Simulation summary

compound	symmetry	system	method	remark	result	observed
D022 TaNi3	I4/mmm	-3.6% biaxial strain in the (001) plane	HISS	-	volume 11.3 Å³/atom	unstrained TaNi3 (I4/mmm): volume = 12.26 Å³/atom (diffraction)
Ga₂AlAsSb₂	I-4m2	ε_[110] = -1%, uniaxial	PBEsol	-	lattice constant a 5.306 Å; lattice constant c 9.043 Å; density 6.325 g/cm³; mean distance to the nearest neighbour 2.732 Å; shortest distance from Ga to its first shell of neighbours 2.719 Å; longest distance from Ga to its first shell of neighbours 2.858 Å	-
Cs2TlCl5	I4mm	-	AM05	-	calculated band gap 2.40 eV	-
D019 WCo₃	P6₃/mmc	-3% (10-10) biaxial strain	PBEsol	without LO-TO splitting	highest zone-center phonon frequency 354 cm-1	-
IrC	P6₃/mmc	cell parameters taken from IrB	WC	-	calculated band gap 0.00 eV	-
Sc2ZrGa	Pmmm	-	LDA	-	density of states within about 0.2 eV of the Fermi level 1.232 states/eV per atom; mean Fermi velocity 2.417 10⁵ m/s	-
MoSi2-type Ti₂Pd	I4/mmm	-0.75% (110) biaxial strain	HSE06	-	density of states within about 0.2 eV of the Fermi level 0.455 states/eV per atom; mean Fermi velocity 5.768 10⁵ m/s; energy relative to the unstrained cell 1.549 meV/atom; mean in-plane stress, positive in tension -2.038 GPa	-
Mg₂Mn₅STe₆	R3m	-	PET-OMat-S (machine-learned potential)	not the ground state	shear modulus (Hill average) 11.27 GPa; Young's modulus (Hill average) 30.75 GPa; elastic constant C11 55.56 GPa; elastic constant C12 29.68 GPa; elastic constant C13 26.46 GPa; elastic constant C33 62.34 GPa	-
Pd₇Zn	Fm-3m	cell parameters taken from Au₇Zn	MS2	-	density of states within about 0.2 eV of the Fermi level 1.644 states/eV per atom	-
Ti₂Pt₂Ni₂InAl	P-4m2	ε_[001] = +1%, uniaxial	r2SCAN	without LO-TO splitting	highest zone-center phonon frequency 329 cm-1	-
SrO₄	P2/m	-	r²SCAN+D3(BJ)	-	lowest optical phonon at the zone centre (negative if imaginary) -97.14 cm⁻¹	-
trigonal Li₂ZrF₆	-	-	SevenNet-0+D3(BJ) (machine-learned potential)	-	volume 11.3 Å³/atom	volume = 11.12 Å³/atom (diffraction)